{"formula": "beta-Y2Si2O7", "sg": "C2/m", "case": "under biaxial strain of +1% in the (001) plane", "xc": "r²SCAN", "cell volume per atom [Å^3/atom]": 13.1, "measured": "unstrained Y2Si2O7 (C2/m): volume = 12.91 Å³/atom (100 K, diffraction)"}
{"formula": "B5P2As2Sb", "sg": "R3m", "xc": "r²SCAN", "calculated electronic band gap [eV]": 0.49}
{"formula": "CuPS", "sg": "Pmn2_1", "xc": "r²SCAN", "density of states within about 0.2 eV of the Fermi energy [states/eV per atom]": 0.333}
{"formula": "LiScAuGa", "sg": "F-43m", "xc": "LDA", "cell volume per atom [Å^3/atom]": 15.5}